Formula  Space group  System  Functional  Remark  Result  lab value
B27-titanium monoboride (001) surface  -  4.5 Å film  GGA-PBE  -  density of states within about 0.2 eV of the Fermi level 1.001 states/eV per atom  -
NiAs-type SnCu  P63/mmc  (10-10) surface, 3.6 Å film  GGA-PBEsol  -  density of states within about 0.2 eV of the Fermi level 0.497 states/eV per atom  -
AuSn2 (001) surface  I4/mmm  12.9 Å film  DFT-LDA  -  surface energy 0.39 J/m2  -
TaMo  Cmmm  -  GGA-PBEsol  -  density of states at the Fermi level 0.705 states/eV per atom  -
alpha-cristobalite SiO2  P41212  (001) surface, 8.9 Å film  PW91  -  computed smallest direct gap 3.561 eV  bulk SiO2 (P42/mnm): optical gap 8.75 eV (single crystal, 290 K, optical absorption threshold)
rock-salt lead telluride  Fm-3m  Sb-on-Te substitution (Sb_Te), 1 in 16  GGA-PBEsol  doubtful  substitution energy 1.10 eV  -
ordered GaP0.5Sb0.5  -  (11-20) slab, about 8 Å thick  GGA-PBEsol  -  electron affinity 3.80 eV  -
Ti3NbAl2C2  P3m1  -  GGA-PBEsol  -  density of states within about 0.4 eV of the Fermi level 0.377 states/eV per atom  -
Ga2AlAs3  Imm2  (100) surface, 6.0 Å film  HSE06@PBE  -  computed band gap 0.94 eV  -
BiSbSe2Te  -  atomically thin sheet  HSE06@PBE  -  ionization energy 5.84 eV  -
vanadium disulfide  P63/mmc  atomically thin sheet, 4 layers  PBE+D3(BJ)  -  density of states within about 0.2 eV of the Fermi level 0.429 states/eV per atom; spin polarisation near the Fermi level -26.12 %; largest spin moment on one atom 0.784 μB  -
InAl2BSb4 (11-20) surface  R3m  8.4 Å film  GGA-PBE  doubtful: it includes the strain energy of another functional's geometry  surface energy 0.28 J/m2  -
rutile tin dioxide (100) surface  -  11.9 Å film  PBE0@PBE  -  ionization energy 9.72 eV  SnO2 (P42/mnm): ionisation energy 8.6 eV
lanthanum gallate  -  (100) slab, about 8 Å thick  GGA-PBEsol  -  electron affinity 3.36 eV  -
1T-TiSe2  P-3m1  neutral Cu interstitial, 27-atom cell, from the pure elements  PBE+D3(BJ)  -  formation energy 0.07 eV  -
La2TeSO2  Aem2  -  GGA-PBE  -  volume 21.7 Å³/atom  -